Task: estimate the r2SCAN+U result for CdFeOCl3 (space group Cmcm).
Answer: magnetic moment 0.00 Bohr magnetons per atom

Task: estimate the r²SCAN result for Au4TlIn4 (space group I422, #97).
Answer: magnetic moment 0.00 Bohr magnetons per atom

Task: estimate the r²SCAN result for NaYbS2 (space group R-3m, #166).
Answer: magnetic moment 0.00 Bohr magnetons per atom
When NaYbS2 (R-3m) is measured, the saturation moment per atom is 0.4 μB (in a saturating field, in the basal plane, high-field magnetization).

Task: estimate the LDA result for HfSeS (space group P3m1, #156).
Answer: magnetic moment 0.00 Bohr magnetons per atom

Task: estimate the r2SCAN+U result for Fe2O3 (space group P42/m).
Answer: magnetic moment 0.00 Bohr magnetons per atom
As measured, Fe2O3 (γ (maghemite), cubic) has a saturation moment per atom of 0.48 μB.

Q: What does LDA give for KCdSn (space group P63/mmc, #194)?
A: The magnetic moment is 0.00 Bohr magnetons per atom.

Q: What does HSE06 give for PbMg2F6 (space group C2/m)?
A: The magnetic moment is 0.00 Bohr magnetons per atom.

Task: estimate the r²SCAN result for TiFeBe4 (space group Cmmm, #65).
Answer: magnetic moment 0.17 Bohr magnetons per atom